## Y2AlSi2 (space group Immm, No. 71), (001) plane strained biaxially by +0.5%
PET-OMAD-S (machine-learned potential) results
strain energy: 0.551 meV atom⁻¹
average in-plane normal stress (+ tensile, − compressive): 0.884 GPa

## La2W4SiGe3C2 (space group I4mm)
rMS-RPBEl results
mean density of states in a window of roughly ±0.4 eV centred on EF: 0.448 states/eV per atom

## ordered BeS0.5Se0.5 (space group P-4m2, No. 115), (100) plane strained biaxially by -1%
vdW-DF3-opt2 results
calculated band gap: 2.39 eV

## ordered CaS0.75Se0.25 (space group P4/mmm, No. 123), at 0.5 GPa
GGA-PBEsol results
remark: without LO-TO splitting
highest phonon wavenumber at q = 0 (without LO–TO splitting): 281 cm⁻¹

## CsRbHCl (space group R3m, No. 160)
PET-OMat-S (machine-learned potential) results
atomic volume: 36.0 A^3/atom

## α-BiFeO3, (10-10) plane strained biaxially by -1%
LDA results
calculated band gap: 0.98 eV

## stibnite (Sb2S3), uniaxial strain ε = +1% along [001]
PBEsol0 results
calculated band gap: 2.61 eV
measured: unstrained Sb2S3 (orthorhombic stibnite, Pnma): band gap = 1.7 eV (single crystal, optical absorption)

## Rh2Cu3 (space group R-3m, No. 166), (0001) plane strained biaxially by +1.5%
HSE03 results
atomic volume: 13.0 A^3/atom

## K2AgIrCl6 (space group P-3m1, No. 164)
MACE-MPA-0 (machine-learned potential) results
atomic volume: 29.2 A^3/atom

## AsAt3 (space group R-3, No. 148), at 1.5 GPa
r2SCAN+D3(BJ) results
calculated band gap: 1.58 eV

## La2LuY3Bi6 (space group C2/m, No. 12)
MACE-MPA-0 (machine-learned potential) results
atomic volume: 33.3 A^3/atom

## KPSSe2 (space group Immm, No. 71)
HSE06 results
atomic volume: 30.6 A^3/atom

## AgPbTeF (space group P4/nmm, No. 129), at 6 GPa
GGA-PBEsol results
static relative permittivity: 37.4

## TiCuAl (space group Imma, No. 74)
EAM (force field) results
remark: without LO-TO splitting
highest phonon wavenumber at q = 0 (without LO–TO splitting): 429 cm⁻¹

## TaV2Ir3Rh3Zn3 (space group Imm2, No. 44)
r²SCAN results
E_form: -0.55 eV per atom

## ordered In0.5Ga0.5S (space group C2/c, No. 15)
r²SCAN results
E_form: -0.69 eV per atom

## Ga4C3 (space group R-3m, No. 166)
GGA-PBEsol results
isotropic shear modulus μ (Hill approximation): 102.3 GPa
Young's modulus (Voigt–Reuss–Hill average): 249.3 GPa
elastic stiffness constant C11: 323.2 GPa
elastic stiffness constant C12: 108.3 GPa
elastic stiffness constant C13: 55.88 GPa

## NaAgF6 (space group R-3, No. 148), uniaxial strain ε = -1% along [1-100]
LDA results
atomic volume: 12.3 A^3/atom

## LaCu2SiAs (space group I4mm)
GGA-PBEsol results
remark: without LO-TO splitting
highest phonon wavenumber at q = 0 (without LO–TO splitting): 343 cm⁻¹

## Cd2PbHgSTe3 (space group Pm, No. 6)
PET-OMAD-S (machine-learned potential) results
B0: 39 GPa

## Ca2Rh3Ni (space group R-3m), +1% uniaxial strain along [1-100]
PET-OMat-S (machine-learned potential) results
lowest Γ-point phonon frequency excluding acoustic modes (imaginary reported as negative): 101.2 cm⁻¹

## CaPbCdO2ICl (space group Cm, No. 8)
MS-B86bl results
calculated band gap: 3.09 eV

## Ag2CdVTe4 (space group I-42m), -0.5% uniaxial strain along [001]
SevenNet-0 (machine-learned potential) results
strain energy: 0.031 meV atom⁻¹
uniaxial stress σ (positive in tension): -0.062 GPa

## ordered Cs0.5Na0.5MgSb0.25As0.75 (space group I4mm, No. 107), (001) plane strained biaxially by -3.6%
r²SCAN results
lattice parameter a: 6.189 Å
lattice parameter c: 18.38 Å
mass density: 3.564 g/cm^3
avg. NN distance rNN: 2.922 Å
shortest Mg nearest-neighbour distance: 2.638 Å
longest Mg–X distance (X = first-shell neighbor): 3.299 Å

## Mg3Hf4Zr2 (space group P-1), at 1 GPa
r²SCAN results
mean density of states in a window of roughly ±0.2 eV centred on EF: 0.498 states/eV per atom

## Au4Si (space group I-42m, No. 121)
SOGGA results
ρλ figure of merit for c-axis transport: 31.11 10⁻¹⁶ Ω m²

## ordered Ba0.5Sr0.5Y2O4 (space group F-43m, No. 216)
WC results
effective mass of electrons: 0.43 m0

## Au3TaTe4 (space group P-43m, No. 215)
mTASK results
hole effective mass mh* harmonically averaged over directions: 0.336 m0

## TaAl2 (space group Cmmm)
HSE06 results
atomic volume: 16.0 A^3/atom

## CdSnGe2O6 (space group R3)
rVV10 results
remark: doubtful: it relaxed to a cell whose proportions differ from the given one's by over 8%
hole effective mass mh* harmonically averaged over directions: 1.263 m0
isotropic shear modulus μ (Hill approximation): 25.07 GPa
Young's modulus (Voigt–Reuss–Hill average): 66.21 GPa
elastic stiffness constant C11: 202.1 GPa
elastic stiffness constant C12: 86.54 GPa

## Li3YAs2 (space group P-3m1, No. 164)
PET-OMAD-S (machine-learned potential) results
atomic volume: 17.0 A^3/atom

## MgGeN2 (space group R3m)
HSE06 results
effective mass of electrons: 0.19 m0